## 3R-NbS2
optB86b-vdW results
D_calc: 4.50 g/cm3
E_compound − E_competing phases: 6 meV/atom
DOS at the Fermi level: 0.93 per eV per atom
experiment: density = 4.4 g/cm³ (rhombohedral, 298 K)

## As4CaOs4Sr (space group #123), non-spin-polarized
r2SCAN results
bulk modulus K: 96 GPa

## AgCdSe2Tl (space group #62)
r2SCAN+rVV10 results
D_calc: 7.28 g/cm3
cohesive energy: 2.87 eV per atom

## Ba2SrBN3 (space group P4mm)
r2SCAN+rVV10 results
cell volume per atom: 20 Å³/atom

## CO6SiSr2 (space group #4)
HSE06 results
computed energy gap: 6.2 eV

## BH4KO4 (space group #88)
G0W0 with the Bethe-Salpeter equation (from r2SCAN) results
remark: estimated for the indirect exciton, with the direct one at 8.02 eV
computed G0W0+BSE optical gap: 7.78 eV

## CuSbYb (space group #194)
r2SCAN results
elastic shear modulus: 38 GPa
elastic modulus (E): 95 GPa

## Y2Te3 (space group R-3m)
PBE results
D_calc: 5.05 g/cm3
cohesive energy: 4.51 eV per atom

## TiCoH5 (space group P4/mmm)
r2SCAN results
magnetization M: 0.0 μB per atom

## CuLu2Si3 (space group #69)
PBE results
magnetization M: 0.0 μB per atom

## KSi2BS6 (space group P1)
r2SCAN results
computed energy gap: 3.5 eV

## PRh3 (space group #62)
r2SCAN results
magnetization M: 0.0 μB per atom

## O3PbS (space group #160)
r2SCAN+rVV10 results
formation energy per atom: -1.4 eV per atom
experiment: O3PbS (phase not stated): formation enthalpy = -669.9 kJ/mol (298 K)

## Li3O4Os (space group #43)
r2SCAN results
D_calc: 6.66 g/cm3
E_compound − E_competing phases: 52 meV/atom
cohesive energy: 4.77 eV per atom

## Cd2F8U (space group #121)
r2SCAN+U results
remark: the magnetic order is undecided
magnetization M: 0.2 μB per atom

## NaSbSe2 (space group #15)
r2SCAN results
cell volume per atom: 27 Å³/atom

## InSn2I4Cl (space group Fmm2), gap: HSE06, wavelength: 589, thickness: 500
an independent-particle absorption spectrum (r2SCAN+rVV10, shifted to HSE06's gap) results
computed offset of the absorption edge above E_g: 0.42 eV
variation of the optical absorption onset with polarisation: 0.23 eV
abs. coeff. (589 nm): 0.00 per μm
maximum theoretical power conversion efficiency (PCE) of a solar absorber layer 500 nm thick: 12.8 %
n(589 nm): 3.03
optical anisotropy Δn (589 nm): 0.316

## FMnO3P (space group #186), compare: mixture
PBEsol results
PBEsol equilibrium volume: 12.06 Å³/atom
PBEsol formation enthalpy ΔH_f at 0 K: -2.087 eV per atom
largest magnetic moment on any atom in GGA-PBEsol: 4.14 Bohr magnetons

## NaMnSi2O6 (space group C2/c)
PBE results
magnetization M: 0.0 μB per atom

## FNNb (space group #59)
r2SCAN+rVV10 results
magnetization M: 0.0 μB per atom

## Te3Tl2 (space group #71)
r2SCAN+rVV10 results
cell volume per atom: 34 Å³/atom
experiment: Te3Tl2 (Cc): volume = 32.91 Å³/atom (diffraction)

## Be2PtRb2Se4 (space group #12)
r2SCAN+rVV10 results
magnetization M: 0.0 μB per atom

## Ru2Si (space group #62)
the RPA on formation and cohesion (on PBEsol's orbitals) results
formation energy E_f at the RPA level: -0.35 eV per atom
RPA atomization energy per atom: 6.12 eV per atom

## gamma-N5P3 (space group #44)
diffusion Monte Carlo on cohesion (with LDA's fixed nodes) results
DMC cohesive energy: 4.57 eV per atom